Computed values

* ordered Si₀.₅Ge₀.₅O₂ in C222₁: DFT (LDA) (remark: doubtful: it includes the strain energy of another functional's geometry) energy of mixing from SiO2 and GeO2 in the P41212 structure 12.82 meV/atom
* Fe3CoB2 in Fmm2, (110) surface, 5.4 Å film: MACE-MPA-0 (machine-learned potential) surface energy 2.8 J/m²
* ordered Hf₀.₅Zr₀.₅Se₂ in P2/m: PBE+D3(BJ) shear modulus (Hill average) 27.12 GPa, Young's modulus (Hill average) 65.40 GPa, energy of mixing from HfSe2 and ZrSe2 in the P-3m1 structure 0.796 meV/atom, Poisson's ratio (Hill average) 0.205
* (11-20)-oriented ordered AlP₀.₅As₀.₅ surface in R3m, 9.9 Å thick film: SCAN calculated band gap 1.2 eV
* (10-10)-oriented Fe2P-type GePt₂ surface, 5.9 Å thick film: DFT-PBEsol density of states within about 0.2 eV of the Fermi level 0.497 states/eV per atom
* Br₄CoNi in P2/m, 2D slab, 2 layers thick: rev-vdW-DF2 work function 6.0 eV
* CdGa2SnO6 in P-3m1: DFT-PBEsol lattice constant a 3.228 Å, lattice constant c 13.54 Å
* α-Al₁₁La₃, Hf_La defect (site 1 of 2), 11.1% Hf-doped: DFT-PBEsol density of states within about 0.4 eV of the Fermi level 0.412 states/eV per atom
* Cl₂Co, Li_Co defect in a sheet, 14.3% Li-doped: HSE03 electron affinity 7.8 eV
* SrAl4 in I4/mmm, Ge substituting for Al (5-fold site), 12.5% Ge: DFT-PBEsol density of states within about 0.4 eV of the Fermi level 0.358 states/eV per atom
* AsBa₃O₁₄PTeZn₃ in P3: HSE06@PBE calculated band gap 4.4 eV
* anatase-type ZrO2 in I41/amd, (110) surface, 5.7 Å film: PET-OMat-S+D3(BJ) (machine-learned potential) surface energy 1.6 J/m² [experimental value: ZrO2 (amorphous): mean surface energy 0.7 J/m² (surface enthalpy, derived from calorimetric data)]
* AlCo₂Rh in Pmmm: DFT-PBEsol volume 12 Å³ per atom
* (100)-oriented GeNiPtSi surface in Pmn2₁, 5.3 Å thick film: DFT-PBEsol density of states within about 0.2 eV of the Fermi level 0.450 states/eV per atom
* ordered NiGe₀.₂₅Si₀.₇₅ in Pm: DFT (LDA) density of states within about 0.4 eV of the Fermi level 0.304 states/eV per atom
* (001)-oriented RhSn surface in P2₁3, 7.7 Å thick film: DFT-PBEsol surface energy 1.2 J/m²
* CuTlSe2 in I-42d: DFT-PBEsol volume 25 Å³ per atom [experimental value: volume 24.81 Å³/atom (diffraction)]
* ordered Mg₀.₄Zn₀.₆O in R3m, N_O defect (site 2 of 5), on 1 of 15 sublattice sites: DFT-PBE (remark: doubtful: the moment doesn't fit the electron count, so bands are partly filled on this k-mesh) net spin moment of the cell 0.851 μB, largest spin moment on one atom 0.296 μB
* ordered AlP₀.₇₅As₀.₂₅ in Pm, Al_P⁰ defect (site 1 of 3), 32-atom host supercell: revTPSS calculated widest gap near the Fermi level 0.776 eV, calculated gap between filled and empty levels 0.190 eV
* (11-20)-oriented LaLuO₆Y₂ surface in P3m1, 5.5 Å thick film: DFT-r2SCAN (remark: doubtful: it includes the strain energy of another functional's geometry) surface energy 1.4 J/m²
* Fe2CoPd in P4/mmm, (110) surface, 5.7 Å film: DFT-PBEsol mean distance to the nearest neighbour 2.429 Å, distance between the film's outermost nuclei 3.868 Å, shortest distance between two atoms 2.337 Å
* HfTiGe2Si2 in F222: DFT-PBE density of states within about 0.4 eV of the Fermi level 0.350 states/eV per atom, shear modulus (Hill average) 90.78 GPa, Young's modulus (Hill average) 218.5 GPa
* GeN₂Zn in P2₁/c: DFT-PBE static permittivity 11
* Ge₂Pt, (100)-cut slab, ≈12 Å thick, Ge → Al substitution at the outermost Ge sites: DFT (LDA) work function 4.5 eV
* (100)-oriented BiCuOTe surface in P4/nmm, 6.0 Å thick film: r2SCAN+rVV10 work function 3.7 eV
* (11-20)-oriented C₂TlV surface in R3m, 7.0 Å thick film: DFT-PBE ionization potential 3.8 eV
* Pb3S2Se in I4/mmm, I substituting for Se, 1 in 5: DFT-PBEsol substitution energy 0.6 eV
* (010)-oriented Cd₂MgS₃ surface in Imm2, 18.4 Å thick film: SCAN calculated smallest direct gap 2.330 eV
* SiTa₂ in I4/mcm: DFT (LDA) density of states within about 0.2 eV of the Fermi level 0.549 states/eV per atom
* O₄SnW in I4₁md: DFT-PBEsol density of states within about 0.4 eV of the Fermi level 0.416 states/eV per atom
* ZnO in P42/mnm, neutral Li interstitial, 32-atom cell, from the pure elements: MACE-MPA-0 (machine-learned potential) defect formation energy -0.6 eV
* (001)-oriented Al₅Co₂ surface in C2/m, 11.9 Å thick film: DFT (LDA) mean distance to the nearest neighbour 2.398 Å, distance between the film's outermost nuclei 10.95 Å, shortest distance between two atoms 2.378 Å